First-principles data

DFT-PBEsol predicts that PtCoGeSi in P2<sub>1</sub> (remark: doubtful: it includes the strain energy of another functional's geometry) has an energy of formation of -0.3 eV/atom.
rev-vdW-DF2 predicts that WMoSTe<sub>3</sub> in P3m1 (+2% uniaxial strain parallel to [11-20]) has a mean transverse strain of -0.402 %.
DFT-r2SCAN gives Cd<sub>2</sub>HgS<sub>3</sub> in I-4m2 (ε<sub>biax</sub> = +1% in the (001) plane) a lattice constant a of 4.220 Å, a lattice constant c of 17.38 Å, a density of 5.596 g/cm³, a mean distance to the nearest neighbour of 2.555 Å, a shortest distance from Cd to its first shell of neighbours of 2.551 Å and a longest distance from Cd to its first shell of neighbours of 2.554 Å.
rev-vdW-DF2 gives TiNbCN in P4/mmm (remark: without LO-TO splitting) a top optical phonon of 596 cm-1.
rev-vdW-DF2 gives HgTeWO<sub>6</sub> in P-42<sub>1</sub>m an energy of formation of -1.5 eV/atom.
PW91 predicts that CoPdCu in P3m1 (remark: doubtful: it includes the strain energy of another functional's geometry) has an energy of formation of 0.1 eV/atom.
DFT-PBEsol predicts that γ-lanthanum (external pressure of 4 GPa) has a density of states within about 0.2 eV of the Fermi level of 2.672 states/eV per atom and a mean Fermi velocity of 3.436 10⁵ m/s.
MS2 gives B3 titanium carbide a volume of 13 Å³/atom. As measured, TiC (Fm-3m) has a volume of 10.13 Å³/atom (diffraction).
DFT-PBE gives LuTiAl<sub>2</sub>O<sub>6</sub> in P4/mmm (external pressure of 2.5 GPa) a density of states within about 0.2 eV of the Fermi level of 0.304 states/eV per atom, a spin polarisation near the Fermi level of 100 % and a largest spin moment on one atom of 0.982 μB.
PBE+D3(BJ) gives romarchite (tin monoxide) (+2.4% uniaxial strain parallel to [001]) a mean transverse strain of -0.167 %.
DFT-r2SCAN gives Cs<sub>6</sub>CuAgO<sub>2</sub> in P-6m2 (-1.5% biaxial strain parallel to (0001), zero out-of-plane strain) a mean distance to the nearest neighbour of 3.048 Å, a shortest distance from O to its first shell of neighbours of 2.819 Å and a longest distance from O to its first shell of neighbours of 2.819 Å.
HSE06@PBE predicts that WGePbO<sub>6</sub> in P2 has a computed smallest direct gap of 5.205 eV.
EAM (force field) predicts that Fe<sub>3</sub>Co<sub>2</sub> in C2/m has a shear modulus (Hill average) of 70.97 GPa and a Young's modulus (Hill average) of 188.7 GPa.
HSE06@PBE predicts that In<sub>2</sub>AlP<sub>3</sub> in P3m1 (ε<sub>biax</sub> = +1% in the (11-20) plane) has a computed band gap of 1.6 eV.
MACE-MPA-0 (machine-learned potential) predicts that ZnSiO3 in C2/m has a volume of 10 Å³/atom. Experimentally, ZnSiO3 (C2/c) has a volume of 11.05 Å³/atom (diffraction).
PBE+U gives LiMn2HgF7 in Imma a computed gap between filled and empty bands at the mesh's k-points, which can be wider than the band gap (0 if under 0.1 eV) of 0.49 eV.
vdW-DF-C09 gives In<sub>4</sub>Ga<sub>2</sub>NSb<sub>5</sub> in P3m1 a volume of 30 Å³/atom.
DFT-PBEsol predicts that SnSiO4 in C2221 has a density of 3.592 g/cm³, a mean distance to the nearest neighbour of 1.688 Å, a lattice constant a of 7.209 Å, a lattice constant b of 7.233 Å, a lattice constant c of 7.475 Å and a mean distance from the Sn site to its 4 nearest neighbours of 1.945 Å.
DFT-PBEsol predicts that HfSiC2 in P63mc has a hole mass (harmonic mean over directions) of 0.382 m_e, a shear modulus (Hill average) of 56.28 GPa, a Young's modulus (Hill average) of 152.4 GPa, an elastic constant C11 of 291.5 GPa and an elastic constant C12 of 101.9 GPa.
PET-MAD-S 1.6 (machine-learned potential) predicts that MoAl<sub>2</sub> in I4/mmm (remark: without LO-TO splitting) has a top optical phonon of 328 cm-1.
DFT (LDA) gives IrPdGeSi in Pm (+2.4% biaxial strain parallel to (100), zero out-of-plane strain) a mean distance to the nearest neighbour of 2.439 Å, a shortest distance from Pd to its first shell of neighbours of 2.435 Å and a longest distance from Pd to its first shell of neighbours of 3.067 Å.
DFT-PBE gives ScNbO<sub>4</sub> (scandium niobate) in P2<sub>1</sub> (remark: doubtful: it includes the strain energy of another functional's geometry) an energy of formation of -3.0 eV/atom.
RPBE gives MnCoPdNi in Pmm2 a net moment of 1.5 μB/atom.
optB88-vdW predicts that hcp Ta in P63/mmc has a lowest optical phonon at the zone centre (negative if imaginary) of -65.39 cm⁻¹.
LDA+SOC gives SnGe in P6<sub>3</sub>mc (remark: doubtful: it includes the strain energy of another functional's geometry) an energy of formation of 0.0 eV/atom.
SevenNet-0 (machine-learned potential) gives CaZnO<sub>2</sub> in R3m (R3m atomic arrangement with 38% mixed pairs) a volume of 12 Å³/atom.
DFT-PBE predicts that Sn<sub>2</sub>CdSeTe<sub>2</sub> in P3m1 has a volume of 30 Å³/atom.
HSE06@PBE predicts that calcite-type gallium borate (ε<sub>biax</sub> = -1.2% in the (0001) plane) has a computed smallest direct gap of 6.253 eV.
DFT-PBEsol predicts that Ti<sub>5</sub>Al<sub>2</sub>C<sub>3</sub> MAX phase (+1% uniaxial strain parallel to [1-100]) has a volume of 13 Å³/atom.
DFT-r2SCAN gives Ge3Si3N8 in Pm (+1.6% biaxial strain in the (010) plane, other dimensions held) a mean electron mass of 0.35 m_e.
DFT-PBEsol predicts that AlBiFe2O6 in R3 (+1.5% [0001] uniaxial strain, lateral dimensions fixed) has a mean distance to the nearest neighbour of 1.970 Å, a shortest distance from O to its first shell of neighbours of 1.915 Å and a longest distance from O to its first shell of neighbours of 2.131 Å.
DFT-r2SCAN gives Ru2Co2NiSi10 in R3m a volume of 13 Å³/atom.